Task: estimate the HSE06 result for BiScB2O6 (R-3).
Answer: formation enthalpy -2.52 eV per atom

Q: What does HSE06 give for Zn2SnSiN4 (Pc)?
A: The theoretical smallest valence-to-conduction band separation at the same k-point is 3.00 eV and the theoretical SOC-corrected band gap is 2.92 eV.

Q: What does an optimally tuned hybrid (PBE-based) give for In8SeS5Cl6 (P31m)?
A: The tuned fraction of short-range exact exchange is 31.0 % and the WF spread Ω for the orbital used to tune the hybrid is 2.91 Å².

Q: What does PBEsol give for ThGaO (Cmcm)?
A: The mass per unit volume is 9.46 g/cm³, the energy relative to the most stable decomposition products is 163 meV per atom and the Fermi-level density of states is 0.53 per eV per atom.

Task: estimate the r2SCAN result for half-Heusler SnAuSc (F-43m).
Answer: V/N 22.5 Å³ per atom
Experiment gives SnAuSc (F-43m) a volume of 22.04 Å³/atom (diffraction).

Task: estimate the G0W0@r2SCAN (with r2SCAN's spin-orbit coupling added) result for NbAlCa2O6 (R3).
Answer: theoretical spin-orbit-corrected G0W0 minimum direct gap 6.23 eV and theoretical Eg,dir − Eg (G0W0+SOC) 0.01 eV

Task: estimate the r2SCAN result for TiAlLaBaO6 (Pmmm).
Answer: mass per unit volume 6.27 g/cm³, energy relative to the most stable decomposition products 42 meV per atom and cohesive energy per atom 6.60 eV per atom

Q: What does r2SCAN give for Pt2EuSi2 (103) (I4/mmm) (remark: on (103), nearest to Si)?
A: The r²SCAN co-adsorption energy of adjacent CH4 fragments is 0.48 eV.

Task: estimate the r2SCAN result for the (211) surface of PaCoSi (Pnma) (no spin).
Answer: WF 3.69 eV

Task: estimate the RPBE against the same mixture relaxed again result for Be2TaC2 (P-3m1) (compare: mixture).
Answer: RPBE reaction energy for formation from the competing phases 50 meV per atom

Q: What does r2SCAN give for FeMnSi2 (101) (P2_1)?
A: The WF is 4.87 eV.

Task: estimate the r2SCAN+U result for Co3CaAs8O16 (P2/m).
Answer: net spin moment 0.11 μ_B/atom

Task: estimate the r2SCAN result for Ga2BeSiN4 (010) (Pc).
Answer: ionization potential (IP) 5.89 eV

Task: estimate the r2SCAN+rVV10 result for In2Se5 (001) (C2/m) (remark: perhaps lowered by a distortion).
Answer: γ_surf 0.19 J/m2

Q: What does HSE06 give for Li2Ba4OF8 (P4/mmm)?
A: The theoretical band gap Eg is 4.34 eV.

Q: What does r2SCAN give for WYN3 (R3c)?
A: The theoretical band gap Eg is 1.87 eV.

Q: What does r2SCAN give for Al2Ga4MnTa (P-4m2)?
A: The bulk modulus K is 107 GPa.

Task: estimate the r2SCAN+U result for Ba8Pd8O23 (P-1).
Answer: formation enthalpy -1.74 eV per atom

Q: What does r2SCAN+rVV10 give for WNaS4 (P1)?
A: The net spin moment is 0.00 μ_B/atom.

Q: What does r2SCAN give for Al5Co2Li4 (Cmcm) (remark: the magnetic order is undecided)?
A: The net spin moment is 0.00 μ_B/atom.

Q: What does r2SCAN+rVV10 give for Gd4PbSe3 (I4/mmm)?
A: The r2SCAN full-QHA average linear CTE at 300 K is 12.6 ×10⁻⁶ K⁻¹ and the percentage of the positive CTE contribution offset by negative-Grüneisen modes at 300 K (r2SCAN) is 0.00 %.

Q: What does r2SCAN give for a (100)-oriented surface of gasparite-(La) (lanthanum arsenate)?
A: The γ_surf is 0.65 J/m2.

Q: What does the study of doping limits (r2SCAN+rVV10, against HSE06's band edges) give for Al3GaSb4 (I-42m)?
A: The E_CBM − E_pin for n-type doping is -0.08 eV and the p-type doping limit relative to the valence band maximum is -0.59 eV.

Q: What does r2SCAN+rVV10 give for K2MgSiS4 (P4/nbm)?
A: The mass per unit volume is 2.32 g/cm³, the energy relative to the most stable decomposition products is 66 meV per atom and the cohesive energy per atom is 3.94 eV per atom.

Q: What does a learned potential, on slabs that it relaxed and DFT didn't give for orthorhombic gadolinium chromite?
A: The ⟨γ⟩_Wulff (MLIP-relaxed slabs, not DFT-relaxed) is 1.85 J/m2, the area fraction of the dominant facet family in the Wulff shape (MLIP-relaxed slabs, no DFT relaxation) is 62 %, the flatness of the equilibrium crystal shape from slabs relaxed with a machine-learning potential rather than DFT is 1.03, the elongation of the Wulff construction from slabs optimized with a machine learning interatomic potential but not with DFT is 1.01 and the Wulff shape sphericity (MLIP-relaxed slabs, no DFT relaxation) is 0.93.

Q: What does r2SCAN+rVV10 give for W2Ti13O32 (C2)?
A: The bulk modulus K is 193 GPa.

Task: estimate the r2SCAN result for Ni3FeSi4 (R3).
Answer: maximum local moment m_max 0.73 μB, saturation magnetization 0.00 T, absolute DOS spin polarization at EF 0.00 % and energy gain of the FM state over the most stable alternative spin configuration -5 meV per magnetic atom

Q: What does r2SCAN give for Al28MgO42 (R3)?
A: The mass per unit volume is 3.78 g/cm³, the energy relative to the most stable decomposition products is 63 meV per atom and the cohesive energy per atom is 6.33 eV per atom.

Q: What does r2SCAN give for silver indium selenide (R-3m)?
A: The net spin moment is 0.00 μ_B/atom.

Q: What does r2SCAN give for Sn3IrY5 (P6_3/mcm)?
A: The bulk modulus K is 64 GPa.

Q: What does the study of doping limits (r2SCAN, against HSE06's band edges) give for Ga7InMg4Te16 (P1)?
A: The E_CBM − E_pin for n-type doping is 0.22 eV, the p-type doping limit relative to the valence band maximum is 0.93 eV and the min(n-type doping limit below CBM, p-type doping limit above VBM) is 0.22 eV.

Q: What does r2SCAN give for CuY8Sr3F32 (P1)?
A: The shear modulus is 31 GPa and the modulus of elasticity in tension is 81 GPa.